Crystal, Symmetry, System, Theory, Remark, Result, observed
HfZrC2, #166, shear strain of +1.12% between the [1-100] and [11-20] directions, GGA-PBEsol, -, density of states within about 0.2 eV of the Fermi level 0.150 states/eV per atom; energy relative to the unstrained cell 0.899 meV/atom; shear stress 2.042 GPa; mean Fermi velocity 5.849 10⁵ m/s, -
spinel LiTi2O4, #227, "(001) biaxial strain, ε = +1.5%", AM05, -, density of states within about 0.4 eV of the Fermi level 0.334 states/eV per atom, -
MgHgS10, #12, -, GLLB-SC, -, mean electron mass 0.58 electron masses, -
rock-salt TiN, Fm-3m, -0.8% uniaxial strain along [001], GGA-PBE, -, volume 9.5 Å³ per atom, unstrained TiN (Fm-3m): volume 9.49 Å³/atom (diffraction)
Ga2AsSb, #160, constrained to the In2AsSb lattice, GGA-PBE, doubtful, density of states within about 0.2 eV of the Fermi level 0.094 states/eV per atom, -
Tm2Pr3Ni2Cd4, Pbam, -, GGA-PBE, -, volume 24.4 Å³ per atom, -
AlInGa4P4As2, #8, "(100) biaxial strain, ε = -1%", MACE-MPA-0 (machine-learned potential), -, volume 22.3 Å³ per atom, -
WRu3O8, P2/m, -, r²SCAN, -, density of states within about 0.4 eV of the Fermi level 0.535 states/eV per atom, -
SrSbFeMnO6, R3, -, PBE+U, -, net moment 0.80 μB per atom, -
Ta5HfC6, #164, -, GGA-PBE, -, density of states within about 0.4 eV of the Fermi level 0.300 states/eV per atom, -
In2AlGaO6, #148, at 15 gigapascals, GGA-PBEsol, -, mean electron mass 0.24 electron masses, -
VFe2Al, Fm-3m, +2% biaxial strain in the (110) plane, SevenNet-l3i5 (machine-learned potential), without LO-TO splitting, top optical phonon 358 cm⁻¹, -
InAl3O6, #146, -, GGA-PBE, -, mean electron mass 0.35 electron masses, -
ScGaP2O8, P-4, -1% biaxial strain in the (001) plane, GGA-PBEsol, -, volume 17.0 Å³ per atom, -
MgCd5S3Se3, #156, -, r²SCAN, -, volume 26.7 Å³ per atom, -
hafnium zirconate (HfZrO4), #59, -, GGA-PBEsol, -, shear modulus (Hill average) 70.50 GPa; Young's modulus (Hill average) 188.8 GPa; Poisson's ratio (Hill average) 0.339; longitudinal speed of sound in a polycrystal 5.877 km/s; transverse speed of sound in a polycrystal 2.900 km/s, -
VTaSe4, #187, spins antiparallel between neighbouring (10-10) planes, PBE+D3(BJ), -, largest spin moment on one atom 0.334 μB; energy relative to the ferromagnetic start 59.89 meV per V atom, -
LaPd2Ge2, I4/mmm, -, LAK, doubtful: it includes the strain energy of another functional's geometry, energy of formation -0.79 eV per atom, -
FeTl2F8, P21/c, -, PBE+U, -, lattice constant a 6.133 Å; lattice constant b 4.682 Å; lattice constant c 12.31 Å; β of the conventional cell 108.1 °, -
TaNbC2, P-6m2, -2.4% biaxial strain in the (0001) plane, GGA-PBE, -, calculated band gap 0.00 eV, -
In3Se2S, Cm, -, PBE+D3(BJ), -, calculated smallest direct gap 0.439 eV, -
diantimony trisulfide (Sb2S3), -, "free-standing 2D crystal, under an in-plane biaxial strain of -2%", PW91, -, calculated band gap 1.41 eV, -
Al4P3As, #38, -, MACE-MPA-0+D3(BJ) (machine-learned potential), -, lowest optical phonon at the zone centre (negative if imaginary) 86.83 cm⁻¹, -
GeHfO4, #187, -, GGA-PBEsol, -, lowest optical phonon at the zone centre (negative if imaginary) -85.50 cm⁻¹, -
GeSnO4, P-6m2, -, GGA-PBE, -, energy of formation -1.32 eV per atom, -
Ba2LaNbO6, #12, -, r²SCAN, -, mean electron mass 0.81 electron masses, -
titanium monoaluminide (TiAl), #65, constrained to the MoAl lattice, r²SCAN, -, lowest optical phonon at the zone centre (negative if imaginary) 140.5 cm⁻¹, -
hcp aluminium, #194, -, r²SCAN, -, elastic Debye temperature 437.8 K, "Al (fcc, Fm-3m): Debye temperature 390 K (calorimetric)"
TiWRu2, #123, -, AM05, -, density of states within about 0.2 eV of the Fermi level 0.685 states/eV per atom; mean Fermi velocity 4.740 10⁵ m/s, -
Sc3GaN4, #12, -, PET-OMat-S+D3(BJ) (machine-learned potential), -, energy of formation -1.61 eV per atom, -
2H-elemental silicon, -, "ε = +2.4% along [0001], all other strain components zero", DFT-LDA, -, mean electron mass 0.27 electron masses, unstrained Si (phase not stated): electron mass 0.19 m_e (light electrons (smaller of two masses))
Hf2TiVN4, #10, -, GGA-PBE, -, shortest distance from Hf to its first shell of neighbours 2.218 Å; longest distance from Hf to its first shell of neighbours 2.228 Å, -